Simulation summary

A Cl-on-S substitution (Cl_S) (site 3 of 6) in Cd2MgS6Zn3 (#156) (1 of 24 replaced) was studied in DFT (r2SCAN), where its lattice constant a equals 3.938 Å, its lattice constant c equals 19.76 Å, its mean distance from the doped site to its 4 nearest neighbours equals 2.643 Å and its change in volume per atom equals 0.808 %.

Within DFT (r2SCAN), a Si-on-As substitution (Si_As) (site 2 of 5) in Al4As5Ga2Sb (#8) (1 of 15 replaced) is found to have a lattice constant a of 13.56 Å, a lattice constant b of 4.034 Å, a lattice constant c of 11.59 Å, a mean distance from the doped site to its 4 nearest neighbours of 2.404 Å and a change in volume per atom of -0.058 %.

A Sn-on-Tl substitution (Sn_Tl) in Cu2InS4Tl (#82) (1 of 4 replaced) was studied in DFT (r2SCAN), where its lattice constant a equals 5.578 Å, its lattice constant c equals 11.20 Å, its mean distance from the doped site to its 4 nearest neighbours equals 2.562 Å and its change in volume per atom equals 0.208 %.

Sn substituting for Ni in KNa2NiO2 (I4/mmm) (1 in 5) was studied in DFT (r2SCAN) (remark: doubtful: the cells may be in different spin or electronic states, so their differences needn't come from the stated change), where its lattice constant a equals 4.729 Å, its lattice constant c equals 9.158 Å, its mean distance from the doped site to its 2 nearest neighbours equals 1.995 Å and its change in volume per atom equals 5.867 %.

An As-on-Sb substitution (As_Sb) in silver antimonate (#12) (1 of 6 replaced) was studied in hybrid DFT (HSE06), where its lattice constant a equals 5.328 Å, its lattice constant b equals 9.058 Å, its lattice constant c equals 6.273 Å, its mean distance from the doped site to its 6 nearest neighbours equals 1.849 Å and its change in volume per atom equals -2.540 %.

As substituting for Ge in Ca3PdIn3Ge2 (P31m) (1 in 6) was studied in DFT (r2SCAN), where its lattice constant a equals 7.376 Å, its lattice constant c equals 4.394 Å, its mean distance from the doped site to its 9 nearest neighbours equals 3.044 Å and its change in volume per atom equals 0.086 %.

ordered Sn0.4Ge0.6Se0.8Te0.2 (#8) was studied in DFT (PBEsol), where its lattice constant a equals 13.85 Å, its lattice constant b equals 4.077 Å and its lattice constant c equals 10.09 Å.

Within DFT (r2SCAN), RuAsSe (P21) is found to have a lattice constant a of 6.120 Å, a lattice constant b of 6.090 Å and a lattice constant c of 6.200 Å.

A Ni-on-Co substitution (Ni_Co) in Co2In3 (#164) (1 of 12 replaced) was studied in DFT (r2SCAN) (remark: doubtful: the cells may differ in a second way, such as a distortion that only some of them made, so their differences needn't come from the stated change), where its lattice constant a equals 4.404 Å, its lattice constant c equals 5.346 Å, its mean distance from the doped site to its 11 nearest neighbours equals 2.776 Å and its change in volume per atom equals 0.768 %.

MgSc5Zn4 (P4/mmm) was studied in DFT (r2SCAN), where its lattice constant a equals 3.337 Å and its lattice constant c equals 17.49 Å.

Within DFT (r2SCAN), Hf5In (#189) is found to have a lattice constant a of 5.481 Å and a lattice constant c of 5.084 Å.

Within DFT (r2SCAN), MoNbO4 (#119) is found to have a lattice constant a of 3.979 Å and a lattice constant c of 8.539 Å.

Within DFT (r2SCAN), AuCu5Zn2 (Pbam) is found to have a lattice constant a of 5.293 Å, a lattice constant b of 10.52 Å and a lattice constant c of 3.659 Å.

Within DFT (r2SCAN), a Lu-on-Y substitution (Lu_Y) in Mg3Pd4Y (#123) (1 of 4 replaced) is found to have a lattice constant a of 4.632 Å, a lattice constant c of 6.411 Å, a mean distance from the doped site to its 14 nearest neighbours of 3.017 Å and a change in volume per atom of -0.566 %.

Al3CoCu2Sc2Zr (#38) was studied in DFT (r2SCAN), where its lattice constant a equals 3.966 Å, its lattice constant b equals 11.40 Å, its lattice constant c equals 6.485 Å, its density equals 5.078 g/cm³, its mean distance to the nearest neighbour equals 2.565 Å and its mean distance from Sc to its 15 nearest neighbours equals 3.059 Å.

Within hybrid DFT (HSE06), a Ce-on-Hf substitution (Ce_Hf) in monoclinic hafnium oxide (#14) (1 of 8 replaced) is found to have a lattice constant a of 5.187 Å, a lattice constant b of 5.206 Å, a lattice constant c of 5.356 Å, a mean distance from the doped site to its 7 nearest neighbours of 2.258 Å and a change in volume per atom of 2.934 %.

CaMg2Rh (#63) was studied in DFT (r2SCAN), where its lattice constant a equals 4.215 Å, its lattice constant b equals 10.48 Å and its lattice constant c equals 8.045 Å.

Within DFT (r2SCAN), Ir3La2Ru (#194) is found to have a lattice constant a of 5.453 Å and a lattice constant c of 8.842 Å.

Within DFT (PBEsol), GaLa3MnSe7 (#173) (remark: not the ground state) is found to have a lattice constant a of 10.48 Å and a lattice constant c of 6.257 Å. When GaLa3MnSe7 (P63) is measured, a = 10.589, c = 6.346 Å (single crystal, 293 K, single-crystal X-ray diffraction).

A Zr-on-Sr substitution (Zr_Sr) in Ag3Al4GaSr2 (#115) (dopant: Zr, 12.5%) was studied in DFT (r2SCAN), where its lattice constant a equals 4.391 Å, its lattice constant c equals 11.01 Å, its mean distance from the doped site to its 16 nearest neighbours equals 3.358 Å and its change in volume per atom equals -2.364 %.

Within HSE06+D3, vanadium pentoxide (#12) is found to have a lattice constant a of 11.31 Å, a lattice constant b of 3.543 Å, a lattice constant c of 4.564 Å, a density of 3.303 g/cm³, a mean distance to the nearest neighbour of 1.679 Å and a β of the conventional cell of 89.11 °. When V2O5 (Pmmn) is measured, the density is 3358 kg/m³, or 3.358 g/cm³.

Cd substituting for Si (site 3 of 4) in 8H-SiC (P63mc) (12.5% Cd) was studied in DFT (r2SCAN), where its lattice constant a equals 3.085 Å, its lattice constant c equals 21.25 Å, its mean distance from the doped site to its 4 nearest neighbours equals 2.287 Å and its change in volume per atom equals 6.006 %.

Within hybrid DFT (HSE06), a Ga-on-Al substitution (Ga_Al) (site 2 of 5) in Al5InP2Sb4 (#8) (dopant: Ga, 20%) is found to have a lattice constant a of 18.50 Å, a lattice constant b of 4.239 Å and a mean distance from the doped site to its 4 nearest neighbours of 2.595 Å.

A Zr-on-Hf substitution (Zr_Hf) in C3Hf2V2 (#12) (1 of 10 replaced) was studied in DFT (r2SCAN), where its lattice constant a equals 10.72 Å, its lattice constant b equals 3.153 Å, its lattice constant c equals 5.263 Å, its mean distance from the doped site to its 5 nearest neighbours equals 2.311 Å and its change in volume per atom equals 0.292 %.

AgAlNiTa (#216) was studied in DFT (PBEsol), where its lattice constant a equals 6.186 Å.

ordered PtS0.8Se1.2 (#164) was studied in r2SCAN+D3(BJ), where its lattice constant a equals 3.651 Å and its lattice constant c equals 26.16 Å.

CdPbSe4Sn2 (#47) was studied in DFT (r2SCAN), where its lattice constant a equals 4.204 Å, its lattice constant b equals 6.019 Å and its lattice constant c equals 8.445 Å.

A K-on-Sr substitution (K_Sr) in AgCu2Sb2Sr (#164) (1 of 4 replaced) was studied in DFT (r2SCAN), where its lattice constant a equals 4.387 Å, its lattice constant c equals 8.077 Å, its mean distance from the doped site to its 6 nearest neighbours equals 3.396 Å and its change in volume per atom equals 1.267 %.

A vanadium-on-Cu substitution in hexagonal delafossite CuO2Sc (dopant: V, 25%) was studied in DFT (r2SCAN), where its lattice constant a equals 3.208 Å, its lattice constant c equals 11.48 Å, its mean distance from the doped site to its 2 nearest neighbours equals 1.930 Å and its change in volume per atom equals 0.621 %.

Within DFT (r2SCAN), BaAu2AlSn (P4/nmm) (remark: doubtful: the k-mesh, or the interpolation on it, may be too coarse) is found to have a lattice constant a of 4.712 Å and a lattice constant c of 11.00 Å.

Within DFT (r2SCAN), an In-on-Ge substitution (In_Ge) (5-fold site) in Ge2Ir2Th (#67) (1 of 12 replaced) is found to have a lattice constant a of 6.074 Å, a lattice constant b of 6.066 Å, a lattice constant c of 10.13 Å, a mean distance from the doped site to its 5 nearest neighbours of 2.648 Å and a change in volume per atom of 1.690 %.

Within hybrid DFT (HSE06), H6Mg2Sr (#162) is found to have a lattice constant a of 5.133 Å and a lattice constant c of 5.130 Å.